Calculated properties

- SnSi2(100) surface [I-4m2, no. 119], slab thickness 6.2 Å, H-passivated: HSE06@PBE calculated lowest direct band-gap energy E_dir 1.627 eV
- SiO2 [Pna21], (100) surface, 10.2 Å film: HSE06 calculated lowest direct band-gap energy E_dir 3.992 eV [measured: bulk SiO2 (P42/mnm): optical gap 8.75 eV (single crystal, 290 K, optical absorption threshold)]
- hafnium silicate [F-43m, no. 216]: PBE calculated lowest direct band-gap energy E_dir 4.757 eV
- Bi3SbSeTe5 [Cm], sheet, 2 layers: HSEsol calculated lowest direct band-gap energy E_dir 0.855 eV
- hexagonal-diamond Ge [P63/mmc], (10-10) surface, 13.9 Å film, hydrogen-capped: PBE calculated lowest direct band-gap energy E_dir 0.535 eV
- indium phosphide(110) surface, 10.4 Å thick layer: PW91 calculated lowest direct band-gap energy E_dir 1.135 eV [measured: bulk InP (sphalerite, F-43m): band gap 1.35 eV (at Γ)]
- PbF2 [Fm-3m], (111) surface, 10.4 Å film: PBE calculated lowest direct band-gap energy E_dir 4.314 eV [measured: bulk PbF2 (Fm-3m): band gap 5.84 eV (298 K, reflectance)]
- Hg2SeTe [P3m1], (11-20) surface, 11.2 Å film: PBEsol calculated lowest direct band-gap energy E_dir 0.493 eV
- potassium chloride: PBE calculated lowest direct band-gap energy E_dir 5.306 eV [measured: band gap 8.7 eV]
- MoSeTe [P-3m1], sheet, 1 layer: PBE calculated lowest direct band-gap energy E_dir 1.302 eV
- Ge4Si(100) surface [C2/m, no. 12], slab thickness 17.2 Å, H-passivated: PBEsol calculated lowest direct band-gap energy E_dir 0.825 eV [measured: Si0.2Ge0.8 (hexagonal (lonsdaleite, 2H) random alloy, P63/mmc): band gap 0.57 eV (nanostructure, 4 K, photoluminescence)]
- anatase titanium dioxide(110) surface [I41/amd, no. 141], 9.3 Å thick layer: PBEsol calculated lowest direct band-gap energy E_dir 2.280 eV [measured: bulk TiO2 (anatase, I41/amd): smallest direct gap 3.98 eV (experiment quoted from earlier work)]
- CdZnS2 [P3m1], (11-20) surface, 5.9 Å film: HSE06@PBE calculated lowest direct band-gap energy E_dir 3.333 eV
- Zn2NCl [Pna21], (010) surface, 10.9 Å film: PBEsol calculated lowest direct band-gap energy E_dir 2.301 eV [measured: bulk Zn2NCl (Pna21): band gap 3.21 eV]
- K4PtPd(11-20) surface [R-3m, no. 166], 5.4 Å thick layer: vdW-DF calculated lowest direct band-gap energy E_dir 1.147 eV
- wurtzite GaN [P63mc], (10-10) surface, 11.2 Å film: HSE06@PBE calculated lowest direct band-gap energy E_dir 2.624 eV [measured: bulk GaN (wurtzite, P63mc): band gap 3.4 eV (optical)]